formula  symmetry  method  bulk modulus [GPa]  experimental value
LuB3O6  C2  r2SCAN  63  -
HfTi2Mo2  I4/mmm  PBE  142  -
Gd3ZrSbAs3  Pm-3m  r2SCAN  81  -
hexagonal GeO2  -  PBE  38  bulk modulus 26.5 GPa (quartz structure, isothermal, fitted pressure derivative 16.8, static compression)
CuAlO(PO4)  C2/m  r2SCAN  85  -
L21 Ni2VGa  -  r2SCAN  206  -
TiVCSe  P-3m1  PBE  168  -
Sc6NiTe2  P-62m  r2SCAN  78  -
Re5Ru2B4  R-3m  r2SCAN  358  -
Tl3VS4  I-43m  r2SCAN+rVV10  30  -
Nb4CoP  P4/mcc  r2SCAN  204  -
Eu2NiCuAs2  Imm2  r2SCAN  79  -
BaCuZnP2  I-4m2  r2SCAN  66  -
Mg2BN2Cl  Imm2  r2SCAN  82  -
ThMnNi4  F-43m  r2SCAN  149  -
PtBiSb  P2_13  r2SCAN  103  -
scheelite LiHoF4  -  r2SCAN+rVV10  95  -
Li3Sc3As4  R-3m  r2SCAN  74  -
pyrite-type PbO2  -  PBE  131  PbO2 (rutile type, P42/mnm): bulk modulus 175 GPa
LaVO4  P3_121  r2SCAN  39  LaVO4 (P21/c): bulk modulus 99 GPa (equation of state)
Ba3Si2As4  C2/c  r2SCAN+rVV10  43  -
Pd2Ga  P-62m  PBE  145  -
Ca3NpN4  I4/mmm  r2SCAN  124  -
TiCoP  Pnma  PBE  211  -
monoclinic ZrO2  P21/c  PBE  187  bulk modulus 187 GPa (single crystal, average of single-crystal elastic constants from Brillouin scattering)
CdSO4  Cmcm  r2SCAN  87  -
NaTl2RhF6  Fm-3m  r2SCAN  52  -
GdPt  Pnma  PBE  98  -
CsAgFeTe2  I-4m2  r2SCAN+rVV10  27  -
ordered OsTe1.5Se0.5  R-3  r2SCAN  143  -
PdBe2  P6_3/mmc  r2SCAN  173  -
GdSn2  Cmcm  r2SCAN  61  -